Computed values

aurous iodide (AuI) [P4_2/ncm] by HSE06, corrected for spin-orbit coupling => calculated band gap 3.36 eV
defect chalcopyrite cadmium indium telluride [I-4], structure relaxed with r2SCAN+rVV10 by an optimally tuned hybrid with spin-orbit coupling => calculated band gap 1.59 eV; vs measured: band gap = 1.15 eV (indirect)
magnesium aluminium oxide spinel [Fd-3m], single point on the r2SCAN geometry by DD-RSH-CAM => calculated band gap 9.32 eV
spinel cadmium selenochromite by HSEsol => calculated band gap 1.27 eV; vs measured: optical gap = 1.32 eV (spinel, absorption edge)
Ba3Se9Ta2 [P2_1/c] by r2SCAN-L => calculated band gap 1.49 eV; vs measured: band gap = 1.6 eV (monoclinic Ba3TM2Se9 type, powder, 298 K, UV-vis diffuse reflectance)
hercynite (ferrous aluminate) by r2SCAN0 => calculated band gap 4.61 eV
silver(I) iodate (AgIO3) [Pca2_1], structure relaxed with r2SCAN+rVV10 by r2SCANh => calculated band gap 3.56 eV; vs measured: band gap = 3.4 eV (approximate value)
orthorhombic I [Cmce], on the r2SCAN+rVV10 structure by PBE0 => calculated band gap 2.30 eV; vs measured: band gap = 1.3 eV
diopside (calcium magnesium disilicate) [C2/c] by r2SCANh => calculated band gap 6.91 eV
BiCu3S3 [P212121] by HSEsol => calculated band gap 1.73 eV; vs measured: optical gap = 1.4 eV (direct forbidden Tauc fit, optical absorption)
ceria (ceric oxide) [Fm-3m], single point on the r2SCAN geometry by HSE06 => calculated band gap 3.46 eV; vs measured: band gap = 3.2 eV (bulk)
spinel MnFe2O4 [Fd-3m], on the r2SCAN+U structure by G0W0 from HSE06 => calculated band gap 2.36 eV; vs measured: MnFe2O4 (Fd-3m): band gap = 1.5 eV (nanostructure, 6 nm, diffuse reflectance)
Ba2Cl2Cu3O4 [I4/mmm] by HSE06+D3 => calculated band gap 2.16 eV
FeGe(OH)6 [P1] by optB86b-vdW => calculated band gap 0.16 eV
monoclinic copper monoxide by r2SCAN0 => calculated band gap 4.31 eV
chalcopyrite CGSe by HSEsol => calculated band gap 1.39 eV; vs measured: band gap = 1.67 eV (chalcopyrite, direct)
defect stannite HgIn2Te4, structure relaxed with r2SCAN+rVV10 by HSE06 with spin-orbit coupling => calculated band gap 0.89 eV; vs measured: band gap = 0.9 eV (defect stannite, single crystal, 300 K, direct, E perpendicular to c, electroreflectance)
scheelite-type strontium molybdate(VI), single point on the r2SCAN geometry by QSGW with the vertex => calculated band gap 6.91 eV
alpha-CdSO4 [Pmn21] by r2SCAN+D3 => calculated band gap 4.06 eV
copper(II) aluminate spinel by vdW-DF-cx => calculated band gap 0.00 eV
CuNb3O8 [P2_1/c] by r2SCANh => calculated band gap 1.54 eV; vs measured: band gap = 1.27 eV (powder, optical absorption edge)
orthorhombic strontium dihydride by BLYP => calculated band gap 3.48 eV
monoclinic thallium gallium selenide [C2/c], structure relaxed with r2SCAN+rVV10 by G0W0 from r2SCAN, plus r2SCAN's shift by spin-orbit coupling => calculated band gap 2.05 eV; vs measured: band gap = 1.93 eV (indirect)
CuH [P63mc] by r2SCAN+D3 => calculated band gap 0.76 eV